Calculated properties

DFT-HSE06 run on chalcopyrite copper aluminum disulfide finished: calculated bandgap = 3.14 eV [measured: band gap 3.5 eV (optical absorption and thermoreflectance)]
GW (G0W0 from r2SCAN) run on orthorhombic distrontium silicide, start: r²SCAN finished: calculated bandgap = 0.93 eV